Computed values

Calculations on Al2SeS (P63mc) with PBEsol+D3 yield a hole mass (harmonic mean over directions) of 0.452 m_e, a shear modulus (Hill average) of 22.38 GPa, a Young's modulus (Hill average) of 56.39 GPa, an elastic constant C11 of 103.9 GPa and an elastic constant C12 of 28.63 GPa.

Calculations on CdSe (Fm-3m) with RPBE (remark: doubtful) yield a density of states within about 0.2 eV of the Fermi level of 0.160 states/eV per atom.

With LDA, we obtain for NbZrHfN3 (Imm2) (+1.5% biaxial strain parallel to (100)) a density of states within about 0.2 eV of the Fermi level of 0.354 states/eV per atom.

When ZnY (Pm-3m) is measured, the volume is 22.90 Å³/atom (diffraction). With LDA, we obtain for B2 ZnY a volume of 21.0 Å³ per atom.

With SCAN, we obtain for CuCo (Pm-3m) a density of states within about 0.2 eV of the Fermi level of 0.820 states/eV per atom, a mean Fermi velocity of 3.614 10⁵ m/s, a spin polarisation near the Fermi level of -63.37 % and a largest spin moment on one atom of 1.859 μB.

With LDA, we obtain for CuCdO2 (P4/mmm) (fixed CaCuO2 cell) a density of states within about 0.2 eV of the Fermi level of 0.181 states/eV per atom and a mean Fermi velocity of 6.422 10⁵ m/s.

Measurements on HfO2 (P21/c) find a smallest direct gap of 5.61 eV (monoclinic, powder, 300 K, diffuse reflectance). With MS2, we obtain for monoclinic HfO2 a computed smallest direct gap of 4.254 eV.

Calculations on MoCo (P4/mmm) with r2SCAN yield a density of states within about 0.2 eV of the Fermi level of 0.756 states/eV per atom, a spin polarisation near the Fermi level of -25.16 % and a largest spin moment on one atom of 2.039 μB.